Calculated properties

rhombohedral ordered In0.75Ga0.25P (#160), Si substituting for P (site 4 of 8), 1-in-24 replacement | HSE06 | calculated widest gap in the density of states around E_F 0.839 eV | calculated E_LUMO − E_HOMO 0.000 eV [expt.: In0.75Ga0.25P (P63mc): band gap 1.6 eV (nanostructure, 10 K, photoluminescence assigned to band-to-band emission)]
monoclinic SnHfSi2O7 (#5) | r²SCAN0 | calculated widest gap in the density of states around E_F 5.105 eV | calculated E_LUMO − E_HOMO 5.105 eV
monoclinic ordered KTa0.5Nb0.5O3 (#8) | PBEsol | calculated widest gap in the density of states around E_F 2.076 eV | calculated E_LUMO − E_HOMO 2.076 eV [expt.: KTa0.5Nb0.5O3 (alloy): band gap 3.6 eV]
trigonal ordered Sc0.375In0.25Al0.375N (#156) | HLE17 | calculated widest gap in the density of states around E_F 1.927 eV | calculated E_LUMO − E_HOMO 1.927 eV
hexagonal LiNbO2 (lithium niobite) (#194), Se substituting for O, 2.78% Se doping | DD-r²SCANH+SOC | calculated widest gap in the density of states around E_F 2.451 eV | calculated E_LUMO − E_HOMO 2.451 eV
tetragonal ordered ZnSn0.5Si0.5N2 (#82), Bi substituting for Sn, 1-in-5 replacement | PBEsol | calculated widest gap in the density of states around E_F 0.748 eV | calculated E_LUMO − E_HOMO 0.000 eV
monoclinic ordered Sn0.5Ge0.5Se0.75Te0.25 (#6), I substituting for Se (site 4 of 6), 1-in-12 replacement | LDA | calculated widest gap in the density of states around E_F 0.528 eV | calculated E_LUMO − E_HOMO 0.000 eV
monoclinic Ba2TiOF6 (#9), Br substituting for F (site 2 of 6), 1-in-24 replacement | PBEsol | calculated widest gap in the density of states around E_F 3.230 eV | calculated E_LUMO − E_HOMO 3.230 eV